At the r²SCAN level, hexagonal SrAuAl (space group P-6m2, no. 187) shows a volume per atom of 25.9 Å³ per atom.

According to r²SCAN, hexagonal Nb<sub>2</sub>Ni<sub>3</sub>Al (space group P6<sub>3</sub>/mmc, no. 194) has a volume per atom of 13.3 Å³ per atom.

According to r²SCAN+rVV10, monoclinic KErCl<sub>4</sub> (space group C2/c, no. 15) has a volume per atom of 31.8 Å³ per atom.

At the r²SCAN+rVV10 level, K3NpSn2S6 (space group C2/m) shows a volume per atom of 26.1 Å³ per atom.

At the r²SCAN level, cubic AgRh<sub>5</sub>S<sub>8</sub> (space group F-43m, no. 216) shows a volume per atom of 17.7 Å³ per atom.

According to r²SCAN+rVV10, monoclinic K<sub>3</sub>DyY<sub>2</sub>Se<sub>6</sub> (space group C2/m, no. 12) has a volume per atom of 28.5 Å³ per atom.

At the r²SCAN+U level, monoclinic KTlPu<sub>2</sub>Br<sub>8</sub> (space group P2/m, no. 10) shows a volume per atom of 39.3 Å³ per atom.

According to r²SCAN, hexagonal Lu<sub>5</sub>Ge<sub>3</sub> (space group P6<sub>3</sub>/mcm, no. 193) has a volume per atom of 22.8 Å³ per atom.

At the r²SCAN+U level, monoclinic NiSeO<sub>2</sub> (space group Pm, no. 6) shows a volume per atom of 13.3 Å³ per atom.

At the r²SCAN level, CaMg2 (space group I4/mmm) shows a volume per atom of 28.1 Å³ per atom. Experiment gives CaMg2 (P63/mmc) a volume of 28.62 Å³/atom (diffraction).

At the r²SCAN level, tetragonal Ca<sub>10</sub>Si<sub>6</sub>F (space group I-42m, no. 121) shows a volume per atom of 25.1 Å³ per atom.

According to r²SCAN+U, monoclinic La<sub>2</sub>Cu(SeO<sub>3</sub>)<sub>4</sub> (space group P2<sub>1</sub>/c, no. 14) has a volume per atom of 15.8 Å³ per atom.

At the r²SCAN level, orthorhombic Y<sub>3</sub>PS<sub>2</sub> (space group Immm, no. 71) shows a volume per atom of 21.7 Å³ per atom.

According to r²SCAN, Mg5Rh6Sb (space group Immm) has a volume per atom of 15.0 Å³ per atom.

At the r²SCAN level, cubic Nb<sub>6</sub>PtSn (space group Pm-3, no. 200) shows a volume per atom of 17.9 Å³ per atom.

At the r²SCAN+U level, rhombohedral RbIn<sub>2</sub>NpCl<sub>6</sub> (space group R3, no. 146) shows a volume per atom of 35.5 Å³ per atom.

According to r²SCAN+rVV10, orthorhombic Ba<sub>2</sub>ZnAs<sub>2</sub> (space group Cmc2<sub>1</sub>, no. 36) has a volume per atom of 31.6 Å³ per atom. In the lab, Ba2ZnAs2 (Ibam) shows a volume of 30.14 Å³/atom (200 K, diffraction).

According to r²SCAN, rhombohedral SrIrInGa (space group R3m, no. 160) has a volume per atom of 24.2 Å³ per atom.

At the r²SCAN level, Y4MnIn (space group C2/m) shows a volume per atom of 28.0 Å³ per atom.

At the r²SCAN level, monoclinic Ca<sub>2</sub>SnMoO<sub>6</sub> (space group P2<sub>1</sub>/c, no. 14) shows a volume per atom of 12.2 Å³ per atom.

At the r²SCAN level, RbNa2AlF6 (space group P21/c) shows a volume per atom of 13.9 Å³ per atom.

At the r²SCAN level, orthorhombic Sc<sub>6</sub>CuAu<sub>5</sub> (space group Cmmm, no. 65) shows a volume per atom of 19.0 Å³ per atom.

According to r²SCAN+U, monoclinic Cu(HSO<sub>4</sub>)<sub>2</sub> (copper(II) hydrogen sulfate) (space group P2<sub>1</sub>/c, no. 14) has a volume per atom of 11.4 Å³ per atom.

At the r²SCAN+rVV10 level, C16H17N3O3 (space group P-1) shows a volume per atom of 9.3 Å³ per atom.

According to r²SCAN, triclinic Ag<sub>3</sub>Au<sub>5</sub> (space group P-1, no. 2) has a volume per atom of 17.5 Å³ per atom.

At the r²SCAN level, tetragonal Cs<sub>3</sub>(SeO<sub>4</sub>)F (space group I4/mcm, no. 140) shows a volume per atom of 22.4 Å³ per atom.

According to r²SCAN+rVV10, triclinic C<sub>12</sub>H<sub>16</sub>Cl<sub>2</sub>CuN<sub>4</sub>O<sub>2</sub> (space group P-1, no. 2) has a volume per atom of 9.6 Å³ per atom. Measurements on it find a volume of 10.06 Å³/atom (123 K, diffraction).

According to r²SCAN, tetragonal YVRu<sub>2</sub> (space group P4/mmm, no. 123) has a volume per atom of 16.4 Å³ per atom.

At the r²SCAN level, cubic Ni<sub>8</sub>Zn<sub>36</sub>Ga<sub>5</sub> (space group P-43m, no. 215) shows a volume per atom of 13.6 Å³ per atom. Measurements on Ni8Zn36Ga5 (P-43m) find a volume of 14.14 Å³/atom (diffraction).

At the r²SCAN+rVV10 level, tetragonal Tl<sub>2</sub>HgSiTe<sub>4</sub> (space group I-42m, no. 121) shows a volume per atom of 31.4 Å³ per atom.

According to r²SCAN, monoclinic Ba<sub>2</sub>RhSn<sub>2</sub> (space group C2/m, no. 12) has a volume per atom of 32.0 Å³ per atom.

According to r²SCAN, monoclinic Ba<sub>3</sub>IrIn (space group P2<sub>1</sub>/c, no. 14) has a volume per atom of 39.4 Å³ per atom.